Computed values

Na$_{2}$MoCl$_{2}$F$_{4}$ (#12) by hybrid DFT (HSE06) → largest atomic spin magnetic moment 1.710 μ_B
YZrAs, thin film exposing the (100) face, with a thickness of about 8 Å, orientation given in the ordered crystal's own axes by HISS → calculated band-gap energy 0.0 eV
ScCu2O4 (I41/a) by DFT (r2SCAN) → lattice parameter a 5.430 angstrom, c lattice constant 9.354 angstrom
MnFe$_{3}$PtPd (#25) by DFT (r2SCAN) → formation energy -0.1 eV/atom
Pb$_{5}$SSe$_{2}$Te$_{2}$ (010) surface (#107), 9.3 Å thick layer by hybrid DFT (HSE06) → calculated minimum direct band gap 1.206 eV
AlIn$_{2}$GaPAs$_{3}$ (#8) by DFT (r2SCAN) → mass per unit volume 4.855 g/cc, mean nearest-neighbor separation 2.480 angstrom, lattice parameter a 28.04 angstrom, cell length b 4.118 angstrom, c lattice constant 7.133 angstrom, cell angle beta (conventional cell) 104.7 deg
KRbCo$_{4}$Se$_{4}$ (#65) by DFT (PBEsol) → bulk modulus B$_{0}$ 48 GPa
Ga$_{3}$N$_{2}$P (#156), Si dopant on a Ga site (next to 1 N), 1-in-12 replacement by DFT (PBEsol) → substitutional energy -0.2 eV
Sc3Ga5N8 (I-4m2) by DD-RSH-CAM → strong-absorption edge at α = 10 × 10⁴ cm⁻¹ 4.708 eV, power reflection coefficient at 589 nm 16.66 %, n(589 nm) 2.379, extinction coefficient at 589 nm 0.000, n(193 nm) 3.172, extinction coefficient at 193 nm 1.707
WMoS2Se2 (C2/m), sheet, 3 layers by HSEsol → calculated band-gap energy 1.6 eV [expt.: WMoS2Se2 (alloy, P63/mmc): optical gap 1.74 eV (nanostructure, UV-Vis absorbance)]
Ge2O3 (R-3) by rev-vdW-DF2 → atomic volume 14 Å3/atom
Ta$_{8}$Ru (110) surface (#139), 13.8 Å thick layer by HISS → work function 5.1 eV
TlGe3SbTe5 (Cm), I substituting for Te (site 3 of 5), 1 in 15 by DFT (r2SCAN) → substitutional energy 0.4 eV
lanthanum zirconate pyrochlore, Rh dopant on a Zr site, 1-in-8 replacement by hybrid DFT (HSE06) (remark: doubtful) → calculated maximum gap around the Fermi energy 1.904 eV
Mg$_{3}$RhGa$_{2}$ (#71) by BEEF-vdW → electronic DOS in a window of about ±0.2 eV centered on the Fermi energy 0.452 states/eV per atom
Ti3Cu2Ga (P4/mmm), Al substituting for Ga, 1 in 4 by hybrid DFT (HSE06) (remark: doubtful: it includes the strain energy of another functional's geometry) → substitutional energy 0.1 eV
Hf$_{4}$Al$_{3}$ (#191), +3% biaxial strain in the (0001) plane by DFT (PBEsol) → lattice parameter a 5.466 angstrom, c lattice constant 5.280 angstrom [expt.: unstrained Hf4Al3 (P6/mmm): a = 5.334, c = 5.429 Å (powder)]
TiNbCo8Al2 (P3m1), neutral Co-on-Al antisite (next to 3 Al, 12 Co and 1 Ti), 36-atom cell, from the pure elements by BEEF-vdW (remark: doubtful: it includes the strain energy of another functional's geometry) → E$_{f}$ 1.0 eV
PtCu$_{6}$ (10$\bar{1}$1) surface (#166), 3.5 Å thick layer by DFT (PBEsol) → surface energy per unit area 1.8 J m⁻²
MgCdHg$_{2}$Te$_{4}$ (#160) by DFT (PBEsol) → atomic volume 34 Å3/atom
Ru3RhPt2 (P3m1), (11-20) surface, 4.1 Å film by DFT (r2SCAN) → mean nearest-neighbor separation 2.479 angstrom, film thickness (nucleus to nucleus) 2.722 angstrom, minimum atomic pair distance r$_{min}$ 2.362 angstrom
Ca$_{3}$GaO (#221), Cd dopant on a Ga site, 1-in-8 replacement by DFT (r2SCAN) (remark: doubtful) → substitutional energy 0.8 eV
WIr$_{3}$Co$_{2}$ (#12) by DFT (r2SCAN) → magnetization M 0.6 μB per atom
Cu3Au-type VPt$_{3}$ (311) surface, 7.0 Å thick layer by DFT (PBEsol) → mean nearest-neighbor separation 2.497 angstrom, film thickness (nucleus to nucleus) 5.510 angstrom, minimum atomic pair distance r$_{min}$ 2.363 angstrom